First-principles data

LiIn (Pm-3m)
functional: MACE-MPA-0 (machine-learned potential)
bulk modulus: 28 GPa
expt.: bulk modulus = 46 GPa (β-brass type, high-pressure phase, zero-pressure value from compression data)

W2MoReS8 (Cm, monoclinic), (100) biaxial strain, ε = +2%
functional: PBE+D3(BJ)
lattice constant a: 24.58 Å
lattice constant b: 3.207 Å
lattice constant c: 5.563 Å
density: 7.045 g/cm³
mean distance to the nearest neighbour: 2.404 Å
shortest distance from Mo to its first shell of neighbours: 2.415 Å

rhombohedral BiAlO3 (R3c, rhombohedral)
functional: DFT-LDA
remark: doubtful
hole mass (harmonic mean over directions): 2.073 m_e

beta-trigermanium tetranitride (P63/m, hexagonal), (0001) biaxial strain, ε = +3%
functional: r2SCAN+D3(BJ)
remark: without LO-TO splitting
top optical phonon: 870 cm-1
expt.: unstrained Ge3N4 (Fd-3m): highest zone-centre phonon = 856 cm⁻¹ (powder, Raman spectroscopy)

cubic perovskite PbSnO3 (Pm-3m)
functional: hybrid DFT (HSE06)
computed band gap: 3.1 eV
expt.: PbSnO3 (Fd-3m): band gap = 2.8 eV (powder, UV-vis diffuse reflectance)

Y3AlO6 (Cm, monoclinic), (001) biaxial strain, ε = +2.4%
functional: DFT (PBE)
mean electron mass: 0.47 m_e

PtCoNi6 (R-3m, rhombohedral)
functional: SCAN
net moment: 0.8 μB/atom

Al3PAs2 (I-4m2)
functional: DFT (r2SCAN)
bulk modulus: 81 GPa

Na2HCl (R-3m), +2% biaxial strain in the (0001) plane
functional: DFT (PBEsol)
lowest optical phonon at the zone centre (negative if imaginary): 126.0 cm⁻¹
mean electronic relative permittivity: 2.845
long-wavelength refractive index (mean over directions): 1.687
birefringence (extraordinary less ordinary index): -0.039

NiO2 (P63/mmc)
functional: DFT-LDA
volume: 10 Å³/atom

W2TiRuO8 (P2/m, monoclinic)
functional: DFT (r2SCAN)
density of states within about 0.4 eV of the Fermi level: 0.406 states/eV per atom

Pb2ZrSnO6 (P4/mmm, tetragonal)
functional: DFT (PBEsol)
energy of formation: -2.0 eV/atom

SbO2 (antimony dioxide) (P42/mnm, tetragonal)
functional: rVV10
density of states within about 0.2 eV of the Fermi level: 0.323 states/eV per atom

La2ScAlO6 (P4/mcc, tetragonal)
functional: DFT (PBEsol)
density: 6.231 g/cm³
mean distance to the nearest neighbour: 2.041 Å
lattice constant a: 5.466 Å
lattice constant c: 7.951 Å

Ge4S2SeTe (Pm, monoclinic)
functional: MACE-MPA-0 (machine-learned potential)
remark: doubtful: it includes the strain energy of another functional's geometry
energy of formation: -0.2 eV/atom

Ga2AlAs3 (Imm2, orthorhombic)
functional: DFT (PBEsol)
bulk modulus: 70 GPa

SnGeO4 (Cmmm, orthorhombic), +0.8% axial strain in the [100] direction
functional: PET-MAD-S 1.6+D3(BJ) (machine-learned potential)
remark: without LO-TO splitting
top optical phonon: 805 cm-1

InAlNSb (P3m1, trigonal), -1% axial strain in the [0001] direction
functional: DFT (PBE)
lowest optical phonon at the zone centre (negative if imaginary): 60.21 cm⁻¹

In3GaSb2P2 (Cmm2, orthorhombic), at 3 GPa
functional: PET-OMAD-S (machine-learned potential)
remark: without LO-TO splitting
top optical phonon: 318 cm-1

Ge3C (C2/m), +1% biaxial strain in the (010) plane
functional: DFT (PBE)
computed band gap: 0.0 eV

MgGeO3 (magnesium metagermanate) (R32, rhombohedral)
functional: DFT (PBE)
lowest optical phonon at the zone centre (negative if imaginary): 201.5 cm⁻¹
mean electronic relative permittivity: 3.867
long-wavelength refractive index (mean over directions): 1.966
birefringence (extraordinary less ordinary index): 0.043
expt.: MgGeO3 (phase not stated): refractive index = 1.741 (at 589 nm, least principal value)

YGa2AlN4 (Pm, monoclinic)
functional: PET-OMAD-S (machine-learned potential)
energy of formation: -1.0 eV/atom

zinc-blende FeN (F-43m), +1.6% uniaxial strain along [110]
functional: optB88-vdW
lowest optical phonon at the zone centre (negative if imaginary): 628.2 cm⁻¹

Ga2CS (R3m)
functional: DFT (PBE)
mean electron mass: 0.33 m_e

1T-hafnium(IV) sulfide, -1% axial strain in the [1-100] direction
functional: DFT-LDA
hole mass (harmonic mean over directions): 0.616 m_e

ScGaAlInO6 (R3, rhombohedral), +0.75% axial strain in the [0001] direction
functional: DFT (PBEsol)
computed band gap: 3.3 eV

Ca3Mn4BiO12 (Pm)
functional: DFT (r2SCAN)
computed gap between filled and empty bands at the mesh's k-points, which can be wider than the band gap (0 if under 0.1 eV): 0.00 eV

B11 ZrAg (P4/nmm)
functional: DFT (r2SCAN)
elastic constant C13: 94.95 GPa
elastic constant C33: 154.4 GPa
elastic constant C44: 72.06 GPa
Poisson's ratio (Hill average): 0.306
longitudinal speed of sound in a polycrystal: 4.713 km/s
transverse speed of sound in a polycrystal: 2.492 km/s

Zr2Si (R-3m)
functional: rev-vdW-DF2
remark: without LO-TO splitting
top optical phonon: 373 cm-1

MoCr2Si6 (C222, orthorhombic), (010) biaxial strain, ε = +0.5%
functional: DFT (PBEsol)
energy relative to the unstrained cell: 0.845 meV/atom
mean in-plane stress, positive in tension: 2.433 GPa

Na3Li3As2 (P3m1, trigonal)
functional: revPBE
mean electron mass: 0.11 m_e

Ga3PAs2 (Cm)
functional: HSE06@PBE
computed smallest direct gap: 1.346 eV